Computed values

formula	symmetry	case	method	result	measured
BaAuAs	P6_3/mmc	-	DFT (r2SCAN)	density 8.229 g/cm³; mean distance to the nearest neighbour 2.922 Å; lattice constant a 4.571 Å; lattice constant c 9.126 Å; mean distance from Ba to its 12 nearest neighbours 3.489 Å	a = 4.535, c = 9.027 Å (diffraction)
ordered Mo1.5W1.5Si	R-3	2/2 SL	DFT (PBEsol)	volume 14.5 Å³/atom	-